Q: What does GW (G₀W₀@PBEsol) give for rocksalt strontium monoselenide?
A: The calculated band gap is 3.50 eV.
Experimentally, SrSe (Fm-3m) has a band gap of 3.81 eV (NaCl structure, 2 K, indirect, X-Gamma).

Q: What does rSCAN give for B6 Nb1 Ta2 (R-3m, #166)?
A: The calculated band gap is 0.00 eV.

Q: What does BLYP+D3(BJ) give for ordered Na0.5Li2.5Sb (P3m1, #156)?
A: The calculated band gap is 0.70 eV.

Task: estimate the GW (G₀W₀@PBE) result for thallium indium sulfide-II.
Answer: calculated band gap 1.01 eV
Experiment gives TlInS2 (monoclinic layered, C2/c) a band gap of 2.23 eV (300 K, optical measurements).

Task: estimate the DFT-PBEsol result for cubic cadmium monosulfide (F-43m, #216) (under 6 GPa pressure).
Answer: calculated band gap 1.17 eV
As measured, CdS (sphalerite, F-43m) at ambient pressure has a band gap of 2.42 eV (298 K).

Task: estimate the DFT-PBEsol result for Mg2Si (dimagnesium silicide) (Fm-3m, #225) (-2.25% biaxial strain parallel to (001), zero out-of-plane strain).
Answer: calculated band gap 0.00 eV
Experimentally, unstrained Mg2Si (cubic, Fm-3m) has a band gap of 0.77 eV.

Task: estimate the DFT-PBEsol result for Al1 Ga2 N3 (I-4m2, #119).
Answer: calculated band gap 2.41 eV
As measured, Al1 Ga2 N3 (alloy, P63mc) has a band gap of 4.09 eV (film, photoluminescence peak).

Task: estimate the GW (G₀W₀@PBE) result for antifluorite dilithium selenide (Fm-3m, #225) (+1% (111) biaxial strain).
Answer: calculated band gap 4.48 eV

Task: estimate the r2SCAN+rVV10 result for hcp elemental cadmium.
Answer: calculated band gap 0.00 eV
Experiment gives Cd (P63/mmc) a band gap of 0 eV (a metal, no gap).

Task: estimate the GW (G₀W₀@PBE) result for ordered Sc0.25In0.25Al0.5N (P4mm, #99) (cell parameters taken from ScGaAl2N4).
Answer: calculated band gap 1.47 eV

Q: What does DFT-PBEsol give for B11 ZrAg (P4/nmm) (at 12 GPa)?
A: The calculated band gap is 0.00 eV.

Q: What does DFT (LDA) give for Ti2InN (P63/mmc)?
A: The calculated band gap is 0.00 eV.
In experiments on it, the band gap is 0 eV (Cr2AlC type, a metal, no gap).

Q: What does HSE06@PBE give for MgTe (magnesium telluride) (Cmc21, #36)?
A: The calculated band gap is 3.27 eV.
When MgTe (F-43m) is measured, the band gap is 3.5 eV (quoted in the Experimental column of Table 1).

Q: What does GW (G₀W₀@PBE) give for zincblende boron monophosphide (-2.4% (001) biaxial strain)?
A: The calculated band gap is 1.59 eV.
As measured, unstrained BP (F-43m) has a band gap of 2.0 eV (298 K).

Task: estimate the PBE0@PBE result for As2 C1 Sr1 (R-3m, #166).
Answer: calculated band gap 1.92 eV

Q: What does HSEsol give for graphite (carbon) (P63/mmc, #194) (under 8 GPa pressure)?
A: The calculated band gap is 0.00 eV.
As measured, C (graphite, P63/mmc) at ambient pressure has a band gap of 0.0 eV (0 K).

Q: What does HSE03 give for TiPdGe (F-43m) (at 10 GPa)?
A: The calculated band gap is 0.92 eV.

Q: What does DFT (r2SCAN) give for zinc-blende GaAs (F-43m)?
A: The calculated band gap is 0.94 eV.
In the lab, it shows a band gap of 1.4 eV (300 K).

Task: estimate the optB88-vdW result for ordered In0.5Al0.5N (R3m, #160) (+1% biaxial strain parallel to (0001), zero out-of-plane strain).
Answer: calculated band gap 0.90 eV
Experiment gives In0.5Al0.5N (alloy, wurtzite, P63mc) an optical gap of 2.56 eV (film, sputtered on sapphire, degenerate n-type 10^20-10^21 cm-3, Burstein-Moss shifted).

Q: What does PBE+D3 give for c-boron monoarsenide (-1.2% (001) biaxial strain)?
A: The calculated band gap is 1.03 eV.
Experiment gives unstrained BAs (cubic, F-43m) a band gap of 1.81 eV.

Task: estimate the PBE0@PBE result for Al2 As2 B1 Sb1 (I-4m2, #119).
Answer: calculated band gap 1.61 eV

Q: What does HSE06@PBE give for Al3PAs2 (I-4m2)?
A: The calculated band gap is 2.13 eV.

Q: What does PBEsol0 give for CsICl2 (cesium dichloroiodate) (R-3m, #166)?
A: The calculated band gap is 3.98 eV.

Q: What does DFT (LDA) give for A15 Ti3Ir?
A: The calculated band gap is 0.00 eV.
In experiments on Ti3Ir (Pm-3n), the band gap is 0 eV (A15, a metal, no gap).

Task: estimate the hybrid DFT (HSE06) result for C2 Si1 Ti1 (P3m1, #156) (under uniaxial strain of +2% in the [0001] direction).
Answer: calculated band gap 1.73 eV

Task: estimate the DFT-PBEsol result for WIrGe2 (Fm-3m).
Answer: calculated band gap 0.00 eV

Task: estimate the HSEsol result for xenotime-type lutetium(III) phosphate.
Answer: calculated band gap 7.86 eV
As measured, LuPO4 (I41/amd) has an optical gap of 8.6 eV (host exciton creation energy).

Q: What does HSE06@PBE give for Be1 Cd1 S1 Se1 (P3m1, #156) (-3.6% (0001) biaxial strain)?
A: The calculated band gap is 1.41 eV.

Task: estimate the PBE0@PBE result for cristobalite-type boron arsenate (under 6 GPa pressure).
Answer: calculated band gap 7.70 eV

Q: What does DFT-PBEsol give for Ir2 Zn1 Zr1 (Fm-3m, #225)?
A: The calculated band gap is 0.00 eV.

Q: What does DFT-PBEsol give for ordered Cd0.5Zn0.5S (P-4m2, #115)?
A: The calculated band gap is 1.38 eV.

Q: What does DFT (LDA) give for Al1 N3 Sc2 (I4/mmm, #139) (remark: doubtful: the gap is so narrow that the bands may be crossed or inverted)?
A: The calculated band gap is 0.11 eV.